HfWO4 (#7) by GGA-PBEsol => volume 10.8 Å³/atom
Y2Re2AlSb(010) surface (#38), film 6.3 angstroms in thickness by GGA-PBEsol => surface energy 1.88 J/m2
ordered W0.5Mo0.5Si2 (#12), neutral antisite Mo on the W sublattice, 36-site supercell, all Δμ = 0 relative to the elemental phases by GGA-PBEsol => formation energy -0.47 eV
4H-tin(IV) sulfide, nanosheet, number of layers: 3 by PBE+D3 => ionization energy 6.66 eV; vs experimental value: SnS2 (P-3m1): ionisation energy 6.54 eV
SrMgSeTe (#160) by MACE-MPA-0 (machine-learned potential) => volume 28.7 Å³/atom
delafossite LaCuO2(11-20) surface, film 3.8 angstroms in thickness by GGA-PBE => electron affinity 1.73 eV
fcc iron(001) surface, film 7.0 angstroms in thickness by revPBE (remark: not the ground state) => surface energy 1.65 J/m2; vs experimental value: Fe (γ, Fm-3m): mean surface energy 2.1 J/m² (polycrystal)
chromium(VI) oxide (#40), Cl on the O site (site 2 of 3), site fraction 1/24 by PBE+D3(BJ) => lattice constant a 5.787 Å, lattice constant b 8.800 Å, lattice constant c 4.731 Å, mean distance from the doped site to its nearest neighbour 2.149 Å, change in volume per atom 3.373 %
chalcopyrite copper indium diselenide by GGA-PBE => formation energy -0.44 eV/atom; vs experimental value: formation enthalpy -0.52 eV/atom
Ti2TaAl3(110) surface (#47), film 6.9 angstroms in thickness by GGA-PBEsol => work function 4.48 eV
BiSb7Te12 (R3m) by PBE+D3(BJ) => volume 31.7 Å³/atom
wurtzite InN (P63mc) by PET-OMat-S+D3(BJ) (machine-learned potential) => volume 15.8 Å³/atom; vs experimental value: volume 15.39 Å³/atom (diffraction)
ZrTa2Ga9(100) surface (#12), film 20.7 angstroms in thickness by LDA => work function 4.32 eV
In3As2Sb (P3m1) by GGA-PBEsol => lattice constant a 4.411 Å, lattice constant c 10.81 Å
diamond cubic tin, substitutional Ge, site fraction 1/32 by PET-OMat-S (machine-learned potential) => substitution energy 0.16 eV
La2AuAgAl6 (#35), Pb on the Al site (next to 1 Ag and 4 Al), site fraction 1/18 by GGA-PBEsol => density of states within about 0.4 eV of the Fermi level 0.277 states/eV per atom
ordered AlP0.6As0.4(11-20) surface (#160), film 5.9 angstroms in thickness by GGA-PBE => ionization energy 5.51 eV
zinc-blende Si0.5Ge0.5, neutral Ge self-interstitial, supercell of 54 atoms by GFN1-xTB (tight binding) => computed widest gap near the Fermi level 0.479 eV, computed gap between filled and empty levels 0.479 eV; vs experimental value: Si0.5Ge0.5 (alloy, amorphous): optical gap 1.45 eV (film, hydrogenated a-Si,Ge:H, about 50 at.% Ge, glow discharge, Tauc plot)
ordered MgS0.25Te0.75 (#156), neutral Mg vacancy (site 2 of 4), supercell of 32 atoms by GGA-PBE (remark: doubtful: the moment doesn't fit the electron count, so bands are partly filled on this k-mesh) => net spin moment of the cell 0.606 μB, largest spin moment on one atom 0.111 μB
Cs2NaCoF6 (#166) by MACE-MPA-0 (machine-learned potential) => volume 18.6 Å³/atom
rock-salt lead(II) telluride (#225), neutral Te self-interstitial, 32-atom supercell, Pb-rich conditions by r²SCAN (remark: doubtful: it includes the strain energy of another functional's geometry) => formation energy 4.22 eV
Mg2GeSiN4 (#7) by HSE06@PBE => computed widest gap near the Fermi level 4.976 eV, computed gap between filled and empty levels 4.976 eV
manganese(II) telluride (#36), neutral antisite Mn on the Te sublattice, supercell of 32 atoms by GGA-PBEsol (remark: doubtful: the moment doesn't fit the electron count, so bands are partly filled on this k-mesh) => net spin moment of the cell 3.451 μB, largest spin moment on one atom 4.142 μB
Na7LiB4O10 (#1) by LDA (remark: doubtful: it includes the strain energy of another functional's geometry) => formation energy -2.40 eV/atom